Calculated properties

According to HSE, CsRh3Se5 (C2/m) has a calculated bandgap of 0.65 eV. According to GGA-PBE, Li5Cu2Al (R-3m) has a calculated bandgap of 0.00 eV. According to DD-r2SCANH, Be(BF4)2 (I-42d) has a calculated bandgap of 16.29 eV. According to HSE, LiBeBO3 (#9) has a calculated bandgap of 8.22 eV. According to r²SCAN, Li2PbGeS4 (#121) has a calculated bandgap of 2.64 eV. Experimentally, it has a band gap of 2.41 eV. According to HSE, Li2AgO2 (#12) has a calculated bandgap of 1.69 eV. According to r²SCAN, K3YbV2O8 (P-3m1) has a calculated bandgap of 1.00 eV. At the HSEsol level, CsAlSn2Te6 (P1) shows a calculated bandgap of 1.66 eV. According to HSEsol, K2BrCl (R3m) has a calculated bandgap of 5.47 eV. According to HSE06+D3, Cs5(O2)F5 (C2/m) has a calculated bandgap of 3.70 eV. At the r²SCAN level, Mn3Fe3Si2P (#189) shows a calculated bandgap of 0.00 eV. According to HSEsol, KTaS3 (#36) has a calculated bandgap of 1.63 eV. At the GGA-PBE level, Zn7N4I2 (F-43m) shows a calculated bandgap of 0.79 eV. At the r2SCAN+rVV10 level, FeRuF6 (P321) shows a calculated bandgap of 0.76 eV. According to HSE, Mg5O4Te (P4/nmm) has a calculated bandgap of 2.01 eV. At the r²SCAN level, AgBiOS (#129) shows a calculated bandgap of 0.90 eV. As measured, it has a band gap of 1.5 eV (tetragonal ZrSiCuAs type, powder, diffuse reflectance UV-Vis). According to HSE, NaLi3Mg(CO3)3 (#6) has a calculated bandgap of 6.66 eV. According to GGA-PBE, NaH2F3 (#63) has a calculated bandgap of 6.97 eV. According to r²SCAN, Nd2O2(O2) (#12) (remark: 4f levels left out) has a calculated bandgap of 3.82 eV. At the r2SCAN+U level, FeGaO2F2 (#109) shows a calculated bandgap of 2.65 eV. According to HSE, zinc hexafluorogermanate (#148) has a calculated bandgap of 7.27 eV. According to GGA-PBE, CePt2B (#180) has a calculated bandgap of 0.00 eV. At the r2SCAN+rVV10 level, Hf4SnI4 (Ibam) shows a calculated bandgap of 0.00 eV. At the r2SCAN+rVV10 level, Eu3Br5Cl (#44) shows a calculated bandgap of 1.27 eV.